{"formula": "W4Fe2Ge", "sg": "I4/mmm", "xc": "r²SCAN", "volume [Å³ per atom]": 14.6}
{"formula": "Hf3FeCo2N", "sg": "No. 99", "xc": "r²SCAN", "volume [Å³ per atom]": 14.3}
{"formula": "cadmium difluoride (CdF2)", "sg": "No. 136", "experiment": "CdF2 (Fm-3m): volume = 13.03 Å³/atom (diffraction)", "xc": "r²SCAN", "volume [Å³ per atom]": 15.3}
{"formula": "Y2Cu2O5", "sg": "No. 141", "experiment": "Y2Cu2O5 (Pna21): volume = 13.07 Å³/atom (diffraction)", "xc": "HSE", "volume [Å³ per atom]": 13.4}